Simulation summary

Within vdW-DF3-opt1, KHI$_{2}$ (I4/mcm) ((001)-plane biaxial strain: +3%) is found to have a lowest optical phonon frequency at Γ (imaginary shown as negative) of 31.92 cm^-1.
ZnYSn$_{2}$ (P4/mmm) was studied in HSEsol, where its lowest optical phonon frequency at Γ (imaginary shown as negative) equals 78.26 cm^-1.
LuCo$_{2}$Ge$_{2}$ (I4/mmm) was studied in MACE-MPA-0 (machine-learned potential), where its lowest optical phonon frequency at Γ (imaginary shown as negative) equals 64.10 cm^-1.
Within PET-OMAD-S+D3(BJ) (machine-learned potential), In$_{4}$NPAs$_{2}$ (I$\bar{4}$) is found to have a lowest optical phonon frequency at Γ (imaginary shown as negative) of 55.09 cm^-1.
B11 TiAu (P4/nmm) was studied in HSE06 hybrid DFT, where its lowest optical phonon frequency at Γ (imaginary shown as negative) equals 106.0 cm^-1.
Within MACE-MPA-0 (machine-learned potential), SrPt3P (I4mm) is found to have a lowest optical phonon frequency at Γ (imaginary shown as negative) of 74.58 cm^-1.
γ′-TiCo$_{3}$ was studied in MACE-MPA-0 (machine-learned potential), where its lowest optical phonon frequency at Γ (imaginary shown as negative) equals 155.5 cm^-1.
Within GGA-PBEsol, cristobalite-type PNO (I2$_{1}$2$_{1}$2$_{1}$) (-1.6% [100] uniaxial strain) is found to have a lowest optical phonon frequency at Γ (imaginary shown as negative) of 220.9 cm^-1, a mean clamped-ion dielectric constant of 3.259 and a long-wavelength index of refraction (isotropic average) of 1.805.
NbNi$_{6}$Si (P$\bar{6}$m2) was studied in SevenNet-l3i5 (machine-learned potential), where its lowest optical phonon frequency at Γ (imaginary shown as negative) equals 69.21 cm^-1.
La$_{2}$Y$_{2}$PSbBi$_{2}$ (P2/m) ((100)-plane biaxial strain: +1.2%) was studied in GGA-PBEsol, where its lowest optical phonon frequency at Γ (imaginary shown as negative) equals 52.69 cm^-1.
Within GGA-PBEsol, Mo$_{3}$Cr$_{5}$ (P4/mmm) is found to have a lowest optical phonon frequency at Γ (imaginary shown as negative) of 83.95 cm^-1.
Within GGA-PBEsol, Heusler YPd$_{2}$Sn (P = 5 GPa) is found to have a lowest optical phonon frequency at Γ (imaginary shown as negative) of 79.07 cm^-1, a dimensionless electron–phonon coupling λ$_{el}$-ph of 1.109 and a 300 K electron mean free path of 2.587 nm. Experiment gives YPd2Sn (Fm-3m) at ambient pressure an electron–phonon coupling constant of 0.7 (polycrystal, by McMillan's formula, inverted McMillan formula from Tc and the Debye temperature).
pyrite titanium dioxide was studied in MACE-MPA-0 (machine-learned potential), where its lowest optical phonon frequency at Γ (imaginary shown as negative) equals -205.9 cm^-1.
Within HSE06 hybrid DFT, RhPSe (P2$_{1}$3) is found to have a lowest optical phonon frequency at Γ (imaginary shown as negative) of 148.8 cm^-1.
Within GGA-PBEsol, CaMnSe$_{2}$O$_{8}$ (C2/m) (constrained to the CaMnS$_{2}$O$_{8}$ lattice) is found to have a lowest optical phonon frequency at Γ (imaginary shown as negative) of -86.11 cm^-1.
Within GGA-PBEsol, Cs$_{3}$Rb$_{2}$AuSb$_{2}$ (R$\bar{3}$m) is found to have a lowest optical phonon frequency at Γ (imaginary shown as negative) of 31.84 cm^-1, a mean clamped-ion dielectric constant of 7.372 and a long-wavelength index of refraction (isotropic average) of 2.715.